{"compound": "Ge3SiO", "space_group": "P3", "method": "r2SCAN", "theoretical density [g/cm³]": 4.42, "formation energy with respect to competing phases [meV atom⁻¹]": 108, "crystal binding energy relative to isolated atoms [eV atom⁻¹]": 4.63}
{"compound": "johannsenite (CaMnSi₂O₆)", "method": "r2SCAN+U", "incompressibility [GPa]": 107, "measured": "bulk modulus 97.3 GPa (single crystal, high-pressure single-crystal X-ray diffraction)"}
{"compound": "rhombohedral KGa₉Sn₂O₁₆", "space_group": "R-3m, No. 166", "method": "r2SCAN", "net spin moment [μB per atom]": 0.00}
{"compound": "hexagonal ZnMoN₂", "space_group": "P6₃mc, No. 186", "method": "r2SCAN", "ΔHf [eV atom⁻¹]": -0.42}
{"compound": "hexagonal Rb₃Ta₃W₁₃S₃₂", "space_group": "P-6m2, No. 187", "method": "r2SCAN+rVV10", "net spin moment [μB per atom]": 0.00}
{"compound": "tetragonal Ra₄Nb₆O₁₃", "space_group": "I4/mmm, No. 139", "method": "r2SCAN", "incompressibility [GPa]": 146}
{"compound": "tetragonal RuIrGa₃", "space_group": "I4mm, No. 107", "system": "(110)-oriented surface", "method": "r2SCAN", "electron work function [eV]": 4.84}
{"compound": "hexagonal Zr₈B₆N₄Te", "space_group": "P-6m2, No. 187", "system": "rich: N", "method": "r2SCAN", "surface energy of the most stable facet and termination in the N-rich limit [J/m^2]": 0.30, "work function of the most stable termination of the lowest-energy surface in the N-rich limit [eV]": 4.48}
{"compound": "monoclinic K₃PtO₄", "space_group": "C2/m, No. 12", "system": "(110)-oriented surface", "method": "r2SCAN", "remark": "perhaps lowered by a distortion", "surface energy [J/m^2]": 0.24}
{"compound": "RbInSbTe", "space_group": "P-1", "method": "r2SCAN+rVV10", "net spin moment [μB per atom]": 0.00}
{"compound": "orthorhombic Sc₂Hf₃Ir₃Cu₂Sn₂Sb₃", "space_group": "Imm2, No. 44", "system": "(152)-oriented surface", "method": "r2SCAN", "remark": "may be polar", "surface energy [J/m^2]": 1.71}
{"compound": "monoclinic Sc₂SiO₅", "space_group": "P2₁/c, No. 14", "system": "Heᵢ center", "method": "the study of a defect (r2SCAN, against HSE06's band edges)", "E_f(defect) at EF = (EV + EC)/2 for the most favorable chemical potentials [eV]": 1.13, "interstitial formation energy at mid-gap (elemental reference) [eV]": 1.13}
{"compound": "orthorhombic BeSiO₃", "space_group": "Ibam, No. 72", "method": "r2SCAN, without spin-orbit coupling, over all directions", "electron band mass [m₀]": 0.52}
{"compound": "monoclinic TiAs₂O₇", "space_group": "C2, No. 5", "method": "HSE06", "atomic volume [Å³/atom]": 12.7, "measured": "TiAs2O7 (C2/c): volume 12.46 Å³/atom (298 K, diffraction)"}
{"compound": "orthorhombic SrAu", "space_group": "Cmcm, No. 63", "method": "r2SCAN+rVV10", "theoretical density [g/cm³]": 8.19, "formation energy with respect to competing phases [meV atom⁻¹]": -35, "crystal binding energy relative to isolated atoms [eV atom⁻¹]": 3.66, "density of states at the Fermi energy [per eV per atom]": 0.61}
{"compound": "tetragonal SrSiAs₂", "space_group": "I-42d, No. 122", "method": "r2SCAN", "theoretical density [g/cm³]": 4.33, "formation energy with respect to competing phases [meV atom⁻¹]": 31, "crystal binding energy relative to isolated atoms [eV atom⁻¹]": 3.80}
{"compound": "rhombohedral MgCO₃", "space_group": "R32, No. 155", "method": "HSE06", "computed energy gap [eV]": 7.07}
{"compound": "tetragonal Zr₄NbC₅", "space_group": "I4/mmm, No. 139", "method": "r2SCAN", "theoretical density [g/cm³]": 6.78, "formation energy with respect to competing phases [meV atom⁻¹]": 17, "crystal binding energy relative to isolated atoms [eV atom⁻¹]": 7.66, "density of states at the Fermi energy [per eV per atom]": 0.21}
{"compound": "CuPt-ordered InGaAs2", "space_group": "R3m", "method": "HSE06", "computed minimum vertical gap between the valence and conduction bands [eV]": 0.43, "computed energy gap including spin-orbit interaction [eV]": 0.31, "measured": "Ga0.5In0.5As (alloy): band gap 0.8 eV (polycrystal, 100 K, direct, n = 5e16 to 2.5e18 cm-3, photoconductivity); Ga0.5In0.5As (alloy, F-43m): band gap 0.75 eV"}
{"compound": "Ta7MoN8", "space_group": "P-6m2", "method": "PBEsol", "incompressibility [GPa]": 365}
{"compound": "monoclinic Cs₂SiSe₃", "space_group": "C2/m, No. 12", "method": "r2SCAN+rVV10", "incompressibility [GPa]": 16}
{"compound": "cubic Cu₃Ta₄O₁₂", "space_group": "Im-3, No. 204", "method": "r2SCAN, harmonic", "r2SCAN frequency of the lowest optical mode at Γ (negative values denote imaginary frequencies) [cm-1]": 36, "largest vibrational wavenumber at the Brillouin-zone centre (r2SCAN, LO shift omitted) [cm-1]": 842, "min. cell-doubling phonon freq. (r2SCAN, imaginary as negative) [cm-1]": 45, "largest imaginary phonon frequency (r2SCAN, given as negative, 0 if none) [cm-1]": 0, "highest frequency in the r²SCAN phonon dispersion [cm-1]": 880, "average phonon frequency (r2SCAN) [cm-1]": 328}
{"compound": "orthorhombic Pt₂CuHg₂", "space_group": "Cmmm, No. 65", "method": "LDA", "incompressibility [GPa]": 162}
{"compound": "cubic C₅₃O", "space_group": "F-43m, No. 216", "method": "HSE06", "theoretical density [g/cm³]": 3.56, "formation energy with respect to competing phases [meV atom⁻¹]": 224}